PET-OMat-S (machine-learned potential) gives rhombohedral bismuth iron oxide a lowest optical phonon at the zone centre (negative if imaginary) of 85.78 cm⁻¹.

PET-MAD-S 1.6 (machine-learned potential) gives ψ-Au3In2 (-1.2% biaxial strain in the (0001) plane) an energy relative to the unstrained cell of 2.309 meV/atom and a mean in-plane stress, positive in tension of -1.419 GPa.

PBEsol gives CuInS2 [P3m1] (remark: doubtful: it includes the strain energy of another functional's geometry) an energy relative to the I-42d structure of 75.00 meV/atom.

PBE predicts that trigonal GaN3ScY [P3m1] has a static dielectric constant of 57.9.

PBE+D4 gives In2AlAsSb2 [Imm2] (+3.6% biaxial strain in the (100) plane) an energy relative to the unstrained cell of 22.99 meV/atom and a mean in-plane stress, positive in tension of 3.160 GPa.

LDA (VWN) gives orthorhombic boron nitride [Fmm2] (+1.2% uniaxial strain along [100]) (remark: doubtful: it includes the strain energy of another functional's geometry) an energy relative to the unstrained cell of 8.194 meV/atom.

PBEsol gives cubic Cd3F8Sr [Pm-3m] (at 4 GPa) a lowest optical phonon at the zone centre (negative if imaginary) of 91.22 cm⁻¹, a mean electronic relative permittivity of 2.708, a long-wavelength refractive index (mean over directions) of 1.645 and a birefringence (extraordinary less ordinary index) of 0.000.

PBE predicts that Cs6MnSb3 [P21/m] has a lattice constant a of 11.22 Å, a lattice constant b of 6.616 Å, a lattice constant c of 12.90 Å and a β of the conventional cell of 102.5 °.

PBEsol gives monoclinic AlCuMo2O8 [P2] (remark: doubtful) an electron effective mass of 1.45 electron masses.

rev-vdW-DF2 gives alpha-germanium(II) sulfide (+3% biaxial strain in the (100) plane) an energy relative to the unstrained cell of 10.37 meV/atom and a mean in-plane stress, positive in tension of 2.474 GPa.

PBEsol gives CuAu-ordered InGaP2 [P-4m2] an elastic Debye temperature of 350.3 K.

r2SCAN+D3(BJ) gives hexagonal AuMg3 [P63/mmc] (-0.8% biaxial strain in the (0001) plane) a density of states within about 0.2 eV of the Fermi level of 0.285 states/eV per atom.

PBE predicts that tetragonal Pb5SSeTe3 [I4mm] (+0.8% uniaxial strain along [001]) has a volume of 33.1 Å³ per atom.

GW (G0W0@PBE) gives trigonal lanthanum scandium oxide [P3m1] (on the lattice of LaLuO3) a theoretical smallest direct gap of 5.358 eV. In the lab, unstrained LaScO3 (Pnma) shows a band gap of 6.0 eV (onset of optical conductivity).

PBEsol gives ZrHf7Si8 [Pmmm] a formation energy of -0.55 eV per atom.

MACE-MPA-0 (machine-learned potential) gives rhombohedral GaLu3O6 [R3] (remark: without LO-TO splitting) a highest zone-center phonon of 600 cm⁻¹.